Relaxed structures from a DFT study of Mg on C's site in C (Fd-3m)

They can include metastable forms and reference structures, such as a clean host or a free molecule. Learned potentials proposed many of the starting structures, and made any amorphous part.

A periodic cell (C127Mg, charge +1, net moment 1 μB), relaxed in DD-RSH-CAM:
128
Lattice="7.1195 -7.1195 0 7.1195 0 7.1195 0 -7.1195 7.1195" pbc="T T T"
C 4.875 -3.982 1.329
C 3.144 -2.252 1.337
C 6.505 -5.612 1.49
C 1.557 -0.668 1.553
C 7.572 -8.483 2.248
C 5.763 -6.663 2.239
C 3.999 -4.892 2.22
C 2.228 -3.126 2.223
C 6.679 -7.559 3.117
C 4.876 -5.782 3.129
C 8.452 -5.785 3.117
C 3.118 -4.007 3.109
C 6.672 -3.982 3.13
C 1.341 -2.252 3.138
C 4.901 -2.224 3.109
C 3.145 -0.451 3.137
C 7.563 -10.234 3.999
C 5.784 -8.453 3.999
C 9.348 -8.458 4.011
C 4.005 -6.674 3.997
C 7.565 -6.673 4.005
C 2.226 -4.892 3.991
C 5.783 -4.892 4.006
C 4.006 -3.114 3.999
C 6.677 -9.342 4.889
C 4.898 -7.562 4.889
C 8.457 -7.564 4.893
C 3.139 -5.781 4.865
C 6.676 -5.783 4.892
C 10.235 -5.783 4.889
C 1.336 -3.98 4.864
C 4.898 -4.004 4.889
C 8.456 -4.004 4.889
C 3.118 -2.224 4.892
C 6.673 -2.244 4.867
C 4.875 -0.443 4.866
C 7.573 -11.985 5.75
C 5.784 -10.231 5.777
C 9.346 -10.226 5.777
C 4.006 -8.453 5.777
C 7.564 -8.452 5.78
C 11.118 -8.454 5.777
C 2.247 -6.66 5.751
C 5.786 -6.673 5.78
C 9.344 -6.672 5.78
C 4.013 -4.891 5.776
C 7.565 -4.895 5.779
C 5.783 -3.12 5.776
C 1.506 -5.601 6.485
C 6.507 -0.602 6.498
C 6.679 -11.114 6.669
C 4.898 -9.341 6.668
C 8.457 -9.339 6.668
C 3.125 -7.557 6.67
C 6.677 -7.562 6.669
C 10.233 -7.563 6.668
C 4.901 -5.782 6.667
C 8.456 -5.784 6.669
C 12.009 -5.785 6.669
C 3.14 -3.981 6.665
C 6.677 -4.007 6.667
C 10.235 -4.005 6.668
C 4.877 -2.244 6.667
C 8.452 -2.232 6.67
C 9.367 -11.987 7.546
C 12.882 -8.472 7.548
Mg 7.627 -13.832 7.6
C 5.761 -11.988 7.564
C 4.006 -10.234 7.555
C 7.564 -10.227 7.557
C 11.125 -10.231 7.559
C 2.253 -8.482 7.563
C 5.786 -8.452 7.557
C 9.343 -8.451 7.558
C 4.011 -6.673 7.558
C 7.565 -6.673 7.558
C 11.12 -6.672 7.557
C 5.787 -4.894 7.558
C 9.344 -4.895 7.557
C 7.565 -3.119 7.558
C 8.454 -11.114 8.444
C 6.677 -9.339 8.447
C 10.235 -9.341 8.447
C 4.902 -7.563 8.448
C 8.456 -7.562 8.447
C 12.008 -7.56 8.445
C 3.125 -5.786 8.442
C 6.677 -5.784 8.447
C 10.233 -5.783 8.447
C 4.898 -4.005 8.446
C 8.457 -4.008 8.448
C 6.679 -2.232 8.444
C 11.125 -12.012 9.338
C 5.784 -10.226 9.338
C 9.344 -10.23 9.337
C 12.904 -10.234 9.338
C 4.017 -8.457 9.342
C 7.565 -8.451 9.336
C 11.123 -8.452 9.336
C 5.787 -6.672 9.337
C 9.344 -6.673 9.336
C 7.564 -4.895 9.336
C 9.374 -13.8 9.368
C 7.556 -11.989 9.359
C 10.235 -11.122 10.226
C 8.456 -9.341 10.226
C 12.016 -9.341 10.226
C 6.677 -7.563 10.223
C 10.235 -7.562 10.226
C 4.897 -5.784 10.226
C 8.457 -5.783 10.223
C 6.676 -4.005 10.226
C 11.125 -13.79 11.119
C 9.345 -12.012 11.119
C 12.903 -12.012 11.116
C 7.568 -10.233 11.117
C 11.124 -10.232 11.117
C 5.784 -8.454 11.111
C 9.344 -8.452 11.115
C 7.564 -6.672 11.112
C 12.016 -11.122 12.007
C 10.235 -9.341 12.007
C 8.454 -7.559 11.997
C 6.679 -5.785 11.998
C 12.879 -13.8 12.872
C 11.123 -12.012 12.896
C 9.345 -10.234 12.897
C 7.556 -8.473 12.874
